[r2SCAN] KTiNi5As2 (P4/mmm, no. 123): net magnetic moment μ = 0.0 μB per atom
[an optimally tuned hybrid with spin-orbit coupling] CsRb2OCl (I4/mcm, no. 140): computed bandgap energy = 2.8 eV
[r2SCAN+rVV10] Na3Ag3W2O6F6 (R-3, no. 148): net magnetic moment μ = 0.0 μB per atom
[r2SCAN+rVV10] InI3 (R-3, no. 148): computed bandgap energy = 1.9 eV; vs experiment: band gap 2.01 eV (powder, diffuse reflectance)
[r2SCAN] Lu2Fe3Si (P6_3/mmc, no. 194): ΔEf = -0.4 eV atom⁻¹
[r2SCAN+rVV10] AuIn3Sb2Te2 (P-4m2): modulus of elasticity in shear = 18 GPa, E = 48 GPa
[r2SCANh] Ca2YH7 (Imm2, no. 44): computed bandgap energy = 1.0 eV
[PBEsol, on the structure from r2SCAN+rVV10] Tl3PbF5 (P4/nmm, no. 129): electronic dielectric constant calculated with PBEsol = 4.26
[r2SCAN+rVV10] ordered PdBr0.5Cl1.5 (P-1, no. 2): density = 4.62 g/cm^3, decomposition energy ΔEd (compound minus competing phases) = 40 meV per atom, cohesive energy = 2.98 eV atom⁻¹
[PBE] α-LaB3O6: average volume per atom = 11 Å³ per atom; vs experiment: volume 10.60 Å³/atom (diffraction)
[PBE] Ni4CoFe4S8 (F-43m, no. 216): modulus of elasticity in shear = 58 GPa, E = 150 GPa
[r2SCAN+rVV10] CrVO3 (P1, no. 1): decomposition energy ΔEd (compound minus competing phases) = 12 meV per atom
[r2SCAN] ScMoB3 (I41/amd): B0 = 253 GPa
[HSE06] MgSiF6 (R-3): ΔEf = -3.5 eV atom⁻¹
[r2SCAN+rVV10] CaEu2WO6 (R-3, no. 148): density = 7.65 g/cm^3, decomposition energy ΔEd (compound minus competing phases) = 22 meV per atom, cohesive energy = 6.34 eV atom⁻¹
[r2SCAN+rVV10] MoSiTe3 (R-3, no. 148): ΔEf = -0.1 eV atom⁻¹
[RPBE against the same structure] Sc3Pt2 (R-3, no. 148), compare: structure: E − E_ref (RPBE, ref: lower-energy structure in the trial report) = 21 meV per atom
[r2SCANh] AgScS2 (R-3m, no. 166): ΔEf = -1.5 eV atom⁻¹
[PBE] pyrite-type CoPS: ΔEf = -0.6 eV atom⁻¹
[PBE] HfZrNi (P42/mcm): modulus of elasticity in shear = 21 GPa, E = 59 GPa
[r2SCAN] Nd2O3 (P-3m1, no. 164): ΔEf = -3.6 eV atom⁻¹; vs experiment: formation enthalpy -442 kcal/mol (298 K)
[rev-vdW-DF2] SnP2Se6 (R3, no. 146): ΔEf = -0.1 eV atom⁻¹
[r2SCAN+rVV10] IrPS (Pca2_1, no. 29): energy release (−ΔE) on reactive uptake of O2 = 4.59 eV per molecule, gravimetric O2 uptake in the first step = 15.7 %
[PBE0] SrIBr (P4/nmm): net magnetic moment μ = 0.0 μB per atom